Calculated properties

compound	symmetry	functional	K0 [GPa]	experiment
ScTc	Pm3̄m, no. 221	DFT-r2SCAN	129	-
HfTiO4	I41/amd	DFT-r2SCAN	212	HfTiO4 (columbite-type (alpha-PbO2), disordered cations, Pbcn): bulk modulus 147 GPa (ceramic, 300 K, high-pressure x-ray diffraction)
Hf₂CSb₂	P3̄m1, no. 164	DFT-r2SCAN	49	-
LaAc₂V₂N₆	P4/nmm, no. 129	DFT-r2SCAN	151	-
half-Heusler YPdSb	-	DFT-r2SCAN	96	-
CoNi2B	Pnma	DFT-r2SCAN	239	-
Sc₄N₃H₃	C2/m, no. 12	DFT-r2SCAN	134	-
W₆Al₂C₅	P6₃/mmc, no. 194	DFT-r2SCAN	287	-
vanadium pentafluoride	P1, no. 1	r2SCAN+rVV10	5	-
Hf2AlSi3	Amm2	DFT-r2SCAN	133	-
Mo₂CoGa₃	P4₁32, no. 213	DFT (LDA)	219	-
Ni₁₂GeSb₃	P4/mmm, no. 123	DFT-r2SCAN	194	-
TlIn₂F₇	Imm2, no. 44	r2SCAN+rVV10	43	-
thortveitite-type YDS	-	DFT-r2SCAN	148	Y2Si2O7 (γ, P21/c): bulk modulus 112 GPa (ceramic)
Lu₅Se₆S₂	P4₃32, no. 212	DFT-r2SCAN	41	-
Ni₉CdInSnN₃	R3m, no. 160	DFT-r2SCAN	156	-